Task: estimate the r2SCAN result for Cd4SF6 (P4_2/nmc).
Answer: mean atomic volume 15.5 A^3/atom

Q: What does r2SCAN give for Na5PuO5 (C2/m)?
A: The mean atomic volume is 14.0 A^3/atom.

Q: What does r2SCAN+rVV10 give for ScSeAt (Pmmn)?
A: The mean atomic volume is 32.2 A^3/atom.

Q: What does r2SCAN give for Sc3MnRu2 (P4/mmm)?
A: The mean atomic volume is 17.4 A^3/atom.

Task: estimate the r2SCAN+rVV10 result for C8H12N6O4 (P2_1/c).
Answer: mean atomic volume 9.2 A^3/atom

Task: estimate the r2SCAN result for Sc4MgRhIr2 (R-3m).
Answer: mean atomic volume 17.5 A^3/atom

Q: What does r2SCAN give for TaVMo3 (Cmcm)?
A: The mean atomic volume is 15.5 A^3/atom.

Task: estimate the r2SCAN result for La2Ni7Ga12 (P-6).
Answer: mean atomic volume 15.3 A^3/atom

Q: What does r2SCAN+U give for BaMg30FeO32 (P4/mmm)?
A: The mean atomic volume is 9.8 A^3/atom.

Task: estimate the r2SCAN result for Ti2AuN MAX phase.
Answer: mean atomic volume 13.3 A^3/atom

Q: What does r2SCAN give for Ti2VCoIr2Al2 (P-4m2)?
A: The mean atomic volume is 14.0 A^3/atom.

Q: What does r2SCAN+rVV10 give for CsLuGeSe3 (P2_1/m)?
A: The mean atomic volume is 31.2 A^3/atom.

Task: estimate the r2SCAN+rVV10 result for Na2TlPmI6 (R3).
Answer: mean atomic volume 40.9 A^3/atom

Q: What does r2SCAN+U give for Ca2MnNbO6 (P2_1/m)?
A: The mean atomic volume is 11.8 A^3/atom.

Q: What does r2SCAN+rVV10 give for MgInPuCl6 (P-31c)?
A: The mean atomic volume is 29.7 A^3/atom.

Task: estimate the r2SCAN result for V2WMo (P4/mmm).
Answer: mean atomic volume 14.3 A^3/atom

Task: estimate the r2SCAN+rVV10 result for K3PbNp3S8 (R-3m).
Answer: mean atomic volume 28.1 A^3/atom

Q: What does r2SCAN give for V4ZnAlC2 (P-6m2)?
A: The mean atomic volume is 11.8 A^3/atom.

Q: What does r2SCAN+rVV10 give for CsMg2In2Cl7 (R32)?
A: The mean atomic volume is 35.7 A^3/atom.

Task: estimate the r2SCAN result for Sr2Rh3Zn (R-3m).
Answer: mean atomic volume 19.1 A^3/atom

Task: estimate the r2SCAN result for Mg14CoSb (P-6m2).
Answer: mean atomic volume 21.5 A^3/atom

Task: estimate the r2SCAN result for La2VN2 (C2/m).
Answer: mean atomic volume 17.7 A^3/atom

Task: estimate the r2SCAN result for Ti5GaSb3 (P6_3/mcm).
Answer: mean atomic volume 17.8 A^3/atom

Q: What does r2SCAN give for Mn17Si2C4 (P2_1/m)?
A: The mean atomic volume is 11.3 A^3/atom.
Measurements on it find a volume of 10.76 Å³/atom (293 K, diffraction).

Task: estimate the r2SCAN+rVV10 result for RbGd2CuSe4 (Cmcm).
Answer: mean atomic volume 26.4 A^3/atom
When it is measured, the volume is 26.63 Å³/atom (diffraction).

Task: estimate the r2SCAN result for MoNi14Rh (Amm2).
Answer: mean atomic volume 11.1 A^3/atom

Task: estimate the r2SCAN+U+rVV10 result for Rb3K3CrI8 (C2/m).
Answer: mean atomic volume 46.7 A^3/atom

Task: estimate the r2SCAN result for Sc4SiTe2S (P2/m).
Answer: mean atomic volume 22.2 A^3/atom

Task: estimate the r2SCAN+rVV10 result for Ba6AsP2N (P2_1/c).
Answer: mean atomic volume 34.5 A^3/atom

Q: What does r2SCAN give for Tl2Ni3PtS6 (P-3m1)?
A: The mean atomic volume is 20.5 A^3/atom.

Q: What does r2SCAN give for CrCo5Al4 (P4/mmm)?
A: The mean atomic volume is 11.4 A^3/atom.

Task: estimate the r2SCAN+rVV10 result for Bi3OBr7 (P3m1).
Answer: mean atomic volume 32.0 A^3/atom